Simulation summary

DFT (r2SCAN) run on TaReOsAl (space group F4̄3m) finished: magnetization M = 0.00 Bohr magnetons per atom
hybrid DFT (HSE06) run on AgAl₃As₂Se₂ (space group P4̄m2) finished: theoretical E_gap = 2.07 eV
r2SCAN+rVV10 run on CuSeO₃ (space group P1̄) finished: mass per unit volume = 4.87 g/cm^3, cohesive energy = 3.88 eV/atom
DFT (r2SCAN) run on ZnSiO₂ (space group Ima2) finished: theoretical E_gap = 4.12 eV
DFT (r2SCAN) run on U₂Os₃Si(112̄2) surface (space group P6₃/mmc) finished: workfunction = 3.90 eV
DFT (r2SCAN) run on LaPd₅ (space group P6/mmm) finished: magnetization M = 0.00 Bohr magnetons per atom
DFT (r2SCAN) run on La₂MgPtSe₅ (space group P2₁/c) finished: formation enthalpy = -1.67 eV/atom
DFT (r2SCAN) run on ScZrO₃ (space group R32) finished: bulk modulus K = 190 GPa
r2SCAN+U run on CuCoO₂ (space group P4₂/mmc) finished: magnetization M = 0.00 Bohr magnetons per atom
DFT (r2SCAN) run on Mg₃MoN₄ (space group P6₃mc) finished: magnetization M = 0.00 Bohr magnetons per atom
r2SCAN+rVV10 run on CsMoO3F (space group P4bm), (201) surface finished: surface energy γ = 0.45 J m⁻²
DFT (r2SCAN) run on BaAl₂Si₂ (space group Cmcm) finished: atomic volume = 24.0 Å3/atom; vs experiment: BaAl2Si2 (Pnma): volume = 23.17 Å³/atom (90 K, diffraction)
DFT (r2SCAN) run on UZrMo₄ (space group R3m) finished: modulus of elasticity in shear = 15 GPa, elastic modulus = 43 GPa
hybrid DFT (HSE06) run on CrMo₂O₆ (space group P4₂/mnm) finished: maximum local moment m_max = 2.32 Bohr magnetons, spontaneous magnetization = 0.00 T, ferromagnetic stabilization energy relative to the lowest competing magnetic order = -20 meV per magnetic atom
r2SCAN+rVV10 run on Au2Sc2SnS4 (space group C2/m) finished: formation enthalpy = -1.29 eV/atom
DFT (r2SCAN) run on Cu₂TiO₄ (space group P2₁/c) finished: maximum local moment m_max = 0.57 Bohr magnetons, spontaneous magnetization = 0.00 T, ferromagnetic stabilization energy relative to the lowest competing magnetic order = -71.1 meV per magnetic atom
r2SCAN+rVV10 run on HfRu₂Te₆ (space group P2₁/c) finished: magnetization M = 0.00 Bohr magnetons per atom
DFT (r2SCAN) run on HfZrPt6 (space group R-3m) finished: formation enthalpy = -1.13 eV/atom
PET-MAD, harmonic, on a structure that the potential relaxed and DFT didn't run on CaNiAu₅As₃ (space group Pm) finished: lowest zone-center optical phonon frequency (MLIP, imaginary shown as negative) = -1 cm-1, highest zone-centre mode wavenumber from an ML force field neglecting LO/TO splitting = 286 cm-1, MLIP-predicted frequency of the softest cell-doubling mode (negative for an unstable mode) = -2 cm-1, highest phonon wavenumber calculated with a machine-learning force field = 286 cm-1
SCAN run on SbSiTe3 (space group R-3) finished: magnetization M = 0.00 Bohr magnetons per atom
hybrid DFT (HSE06) run on Ge₃N₄ (space group Imma) finished: theoretical E_gap = 2.05 eV
DFT (r2SCAN) run on Cs₂TeO₃ (space group P3̄m1) finished: magnetization M = 0.00 Bohr magnetons per atom
HSEsol run on Cs2NaInBi2 (space group Ibam) finished: magnetization M = 0.00 Bohr magnetons per atom
r2SCAN+U+rVV10 run on Cs₂MoCl₆ (space group Fm3̄m) (remark: the magnetic order is undecided) finished: maximum local moment m_max = 1.45 Bohr magnetons, spontaneous magnetization = 0.09 T, ferromagnetic stabilization energy relative to the lowest competing magnetic order = 0.0 meV per magnetic atom
DFT (r2SCAN) run on Ba3B17O4 (space group Pmn21) finished: magnetization M = 0.00 Bohr magnetons per atom
hybrid DFT (HSE06) run on PbReO₃ (space group Imma) finished: theoretical min. direct gap = 1.75 eV
DFT (r2SCAN) run on D022 VPd₃(112) surface (space group I4/mmm) finished: surface energy γ = 1.69 J m⁻²
DFT (r2SCAN) run on CaNi₂Si₂(103) surface (space group I4/mmm), without spin polarization finished: workfunction = 3.83 eV
r2SCAN+rVV10 run on TlPm₄Se₃(100) surface (space group I4/mmm) finished: surface energy γ = 0.78 J m⁻²
r2SCAN+rVV10 run on Sc₃Si₄Bi₃ (space group P4/mmm) finished: atomic volume = 21.9 Å3/atom
DFT (r2SCAN) run on Sr₅V₆O₁₈ (space group Cmmm) finished: maximum local moment m_max = 0.63 Bohr magnetons, spontaneous magnetization = 0.00 T, absolute value of the spin polarization at E_F = 0.00 %, ferromagnetic stabilization energy relative to the lowest competing magnetic order = -9 meV per magnetic atom
r2SCAN+U run on GdNi₃O₆ (space group C2/m) (remark: the magnetic order is undecided) finished: maximum local moment m_max = 6.86 Bohr magnetons, spontaneous magnetization = 0.00 T, ferromagnetic stabilization energy relative to the lowest competing magnetic order = -2 meV per magnetic atom